When the (111) surface of Ag (Fm-3m) is measured, the work function is 4.56 eV ((111) face). When the (111) surface plane of fcc silver (9.6 Å thick layer) is calculated with DFT-PBE, the electron work function is 4.47 eV.
When a (111) surface slab of intermetallic Ag₃In (ca. 10 Å thick) is calculated with DFT-PBE, the electron work function is 4.35 eV.
We ran DFT-PBEsol on the (110) surface of LiIrGa2 (space group Fm-3m) (6.4 Å film) and found that its electron work function is 4.36 eV.
When the (101̄0) surface plane of hafnium zirconium carbide (Hf₂ZrC₃) (space group P3̄m1, #164) (5.7 Å thick layer) is calculated with r2SCAN+rVV10, the electron work function is 4.19 eV.
We ran DFT-r2SCAN on the (0001) surface plane of zirconium carbide (Zr₃C₂) (space group R3̄c, #167) (8.0 Å thick layer) and found that its electron work function is 4.57 eV.
We ran DFT-PBE on the (112̄0) surface plane of intermetallic CoCu₃Al₂ (space group R3̄m, #166) (3.9 Å thick layer) and found that its electron work function is 3.98 eV.
We ran RPBE on the (110) surface plane of intermetallic CoPd₂Ni (space group Pmm2, #25) (6.4 Å thick layer) and found that its electron work function is 4.84 eV.
When the (100) surface plane of titanium niobium nitride (Ti₂NbN₃) (space group C2/m, #12) (12.9 Å thick layer) is calculated with DFT-PBE, the electron work function is 2.89 eV.
We ran DFT-PBE on the (110) surface of HfTiGe2Si2 (space group F222) (4.4 Å film) and found that its electron work function is 4.50 eV.
When the (101̄0) surface plane of fully lithiated graphite (LiC₆) (3.7 Å thick layer) is calculated with PBE+D3, the electron work function is 6.22 eV.
We ran rVV10 on the (010) surface plane of orthorhombic dinickel germanide (7.7 Å thick layer) and found that its electron work function is 4.97 eV.
When the (110) surface of La2Co3 (space group Cmce) (8.5 Å film) is calculated with DFT-r2SCAN, the electron work function is 3.01 eV.
We ran DFT-PBE on a sheet of NbS2 (space group P63/mmc) (4 layers) and found that its electron work function is 6.19 eV.
We ran DFT-PBE on the (112̄0) surface plane of intermetallic AlWRu (space group P3m1, #156) (7.1 Å thick layer) and found that its electron work function is 4.22 eV.
We ran DFT-PBE on the (100) surface of TiRuO4 (space group Cmmm) (12.9 Å film) and found that its electron work function is 5.65 eV.
When the (001) surface plane of manganese cobalt oxide (Mn₂CoO₃) (space group Immm, #71) (17.8 Å thick layer) is calculated with DFT-PBEsol, the electron work function is 3.79 eV.
When the (112̄0) surface plane of magnesium platinum oxide (MgPtO₂) (space group R3̄m, #166) (4.5 Å thick layer) is calculated with WC, the electron work function is 4.31 eV.
We ran DFT-PBE on the (100) surface plane of intermetallic AuCuBi (space group P4/nmm, #129) (6.3 Å thick layer) and found that its electron work function is 4.39 eV.
We ran DFT-r2SCAN on the (110) surface plane of Hf₃TiC₂N₂ (space group P4mm, #99) (11.4 Å thick layer) and found that its electron work function is 2.89 eV.
We ran DFT-PBEsol on the (110) surface plane of intermetallic MgCd (space group Pmma, #51) (5.5 Å thick layer) and found that its electron work function is 4.13 eV.
When the (010) surface of Ba3Al2Si2 (space group Immm) (5.1 Å film) is calculated with DFT-PBE, the electron work function is 2.16 eV.
We ran DFT-PBEsol on the (001) surface of MnAs (space group Pnma) (6.0 Å film) and found that its electron work function is 4.88 eV.
In the lab, In (I4/mmm) shows a work function of 4.12 eV. When the (001) surface of In (space group I4/mmm) (13.6 Å film) is calculated with DFT (LDA) (remark: doubtful), the electron work function is 4.20 eV.
When the (110) surface of ZrTiN2 (space group P4/mmm) (4.5 Å film) is calculated with DFT-PBEsol, the electron work function is 2.03 eV.